First-principles data

C₄H₈Cl₂N₈Zn in #14 (at 3 GPa) was studied in PBEsol+D3, where its theoretical E_g (direct) equals 4.376 eV. Within PBEsol, H2CdF4 in C2/m (at 5 GPa) is found to have a theoretical E_g (direct) of 4.681 eV. Cs₂AgBiBr₆ double perovskite was studied in HSE06@PBE, where its theoretical E_g (direct) equals 3.217 eV. Measurements on Cs2AgBiBr6 (Fm-3m) find a smallest direct gap of 2.5 eV (film, optical absorption). CdAl₄Sb₄Se in #160 (uniaxial [112̄0] strain of -1.2%) was studied in LDA, where its theoretical E_g (direct) equals 0.708 eV. Within evGW0@PBEsol, Cs₂KYBr₆ in #225 is found to have a theoretical E_g (direct) of 6.807 eV. ordered Hf₀.₅Ti₀.₅SSe in #164 was studied in HSE06+D3(BJ) (remark: doubtful), where its theoretical E_g (direct) equals 0.342 eV. Within HLE16, ordered BaAu₂SnSe₀.₅S₂.₅Te in #1 (at the lattice parameters of Ba₂Ag₄Sn₂SeS₅Te₂) is found to have a theoretical E_g (direct) of 0.876 eV. Hf3ZrO8 in P-4m2 (-3% biaxial strain in the (110) plane) was studied in HSE06@PBE, where its theoretical E_g (direct) equals 6.161 eV. Within HSE06, MgCdIn4Se8 in R3m is found to have a theoretical E_g (direct) of 0.517 eV. Within HSE06, YCuGeS₃ in #11 (at the lattice parameters of YCuSnS₃) is found to have a theoretical E_g (direct) of 2.103 eV. Within rVV10, C₁₄H₁₄Cl₂N₂OZn in #2 is found to have a theoretical E_g (direct) of 1.850 eV. AgAlSe₂ in #115 (+1.5% (001) biaxial strain) was studied in HSE06, where its theoretical E_g (direct) equals 1.749 eV, its median energy of optical excitations equals 6.598 eV, its strain energy per atom equals 2.302 meV per atom and its mean in-plane stress (negative in compression) equals 0.984 GPa. In the lab, unstrained AgAlSe2 (chalcopyrite, I-42d) shows a band gap of 2.55 eV.